Simulation summary

N12 predicts that InAl3SbAs3 (P3m1) (ε_biax = -3% in the (10-10) plane) has an E_strain of 18.90 meV atom⁻¹ and a mean biaxial stress (tension positive) of -4.066 GPa.

PET-OMat-S (machine-learned potential) predicts that Ca3Cu2Zn2P4 (P-3m1) has an E_f of -0.80 eV per atom.

r²SCAN+D3(BJ) predicts that Tl4H4Te3Se (P1) (remark: doubtful: the cell and its end members may not have kept one structure) has an alloy formation enthalpy from the P-1 parent compounds TlHSe and TlHTe of 3.527 meV atom⁻¹.

mBEEF gives SnHfO3 (R3m) (remark: doubtful: it includes the strain energy of another functional's geometry) an E_f of -2.72 eV per atom.

MACE-MPA-0 (machine-learned potential) gives Al6WO12 (R-3) a GH of 105.4 GPa, a Young's modulus (Voigt–Reuss–Hill average) of 271.0 GPa, an elastic stiffness constant C11 of 345.2 GPa, an elastic stiffness constant C12 of 119.8 GPa, an elastic stiffness constant C13 of 160.3 GPa and an elastic stiffness constant C33 of 330.5 GPa.

SevenNet-0 (machine-learned potential) predicts that Co2PtPd (P4/mmm) has a mean atomic volume of 13.5 A^3/atom.

BEEF-vdW predicts that AgCu2PS4 (Pmn21) (+0.8% [010] uniaxial strain) has an E_strain of 0.212 meV atom⁻¹ and a uniaxial tensile stress (negative in compression) of 0.499 GPa.

HSEsol predicts that MgCd3S4 (P3m1) (+1.5% [0001] uniaxial strain) has a calculated direct gap Eg,dir of 2.411 eV, an E_strain of 1.164 meV atom⁻¹ and a uniaxial tensile stress (negative in compression) of 1.049 GPa.

r2SCAN gives Pd2CuSn4 (R-3m) (ε_biax = -1.6% in the (10-10) plane) a mean atomic volume of 20.5 A^3/atom.

HSE06 predicts that ditantalum silicide (I4/mcm) (ε_biax = +1.2% in the (110) plane) has a mean density of states in a window of roughly ±0.2 eV centred on EF of 0.388 states/eV per atom, an E_strain of 6.161 meV atom⁻¹ and a mean biaxial stress (tension positive) of 4.860 GPa.

r2SCAN gives Li2CdSnSe2Te2 (C2) a mean atomic volume of 29.4 A^3/atom.

HSE06 predicts that Zn3Pt6CoNi2 (C2/m) (remark: doubtful) has an E_f of -0.56 eV per atom.

HSE06+BSE gives GaAl2N3 (P63mc) (-0.5% biaxial strain in the (0001) plane) a refractive index at 589 nm including excitonic effects of 2.262. Experiment gives GaAl2N3 (alloy, P63mc) a refractive index of 2.176 (film, in the basal plane, prism coupling at 632.8 nm).

HSE06 predicts that Pd7Te (Fm-3m) has a calculated band-gap energy of 0.00 eV.

PBEsol+DMFT predicts that MnNi3Ga2 (P-3m1) has a largest screened d-shell local moment in the paramagnetic phase of 3.504 Bohr magnetons and a largest instantaneous d-shell magnetic moment of 3.662 Bohr magnetons.

r2SCAN predicts that Cu2MnSiSe2Te2 (Fmm2) has a mean atomic volume of 24.3 A^3/atom.